Computed values

| compound | symmetry | case | measured | theory | remark | result |
|---|---|---|---|---|---|---|
| AlGaAs2 | P-4m2, No. 115 | -0.8% isotropic strain within the (001) plane | - | DFT (PBEsol) | doubtful | relative permittivity εr (electronic contribution, averaged over directions) 11.60; n∞ (orientational average) 3.405 |
| MgZn3O4 | P3m1 | -2% uniaxial strain along [0001] | - | DFT (PBEsol) | doubtful | relative permittivity εr (electronic contribution, averaged over directions) 4.417; n∞ (orientational average) 2.102 |
| HfZr3O8 | P-42m | -2% biaxial strain in the (110) plane | - | DFT (PBEsol) | - | relative permittivity εr (electronic contribution, averaged over directions) 5.542; n∞ (orientational average) 2.354 |
| InAlP2 | P3m1, No. 156 | under biaxial strain of +1% in the (0001) plane, other dimensions fixed | - | DFT (PBE) | doubtful | relative permittivity εr (electronic contribution, averaged over directions) 9.395 |
| GaAl2PAs2 | I-4m2, No. 119 | +1% isotropic strain within the (001) plane | - | DFT (PBE) | doubtful | relative permittivity εr (electronic contribution, averaged over directions) 10.40; n∞ (orientational average) 3.226 |
| Cd2SSe | R3m, No. 160 | - | Cd2SSe (alloy, P63mc): refractive index 2.35 (film, transmission) | DFT (PBEsol) | doubtful | relative permittivity εr (electronic contribution, averaged over directions) 7.544; n∞ (orientational average) 2.747 |
| Ga5YN6 | P3m1, No. 156 | - | - | DFT (r2SCAN) | - | relative permittivity εr (electronic contribution, averaged over directions) 6.059; n∞ (orientational average) 2.462 |
| Ca3AsCl3 | Pm-3m, No. 221 | - | - | DFT (LDA) | - | relative permittivity εr (electronic contribution, averaged over directions) 4.834; n∞ (orientational average) 2.199; birefringence (ne − no) 0.000 |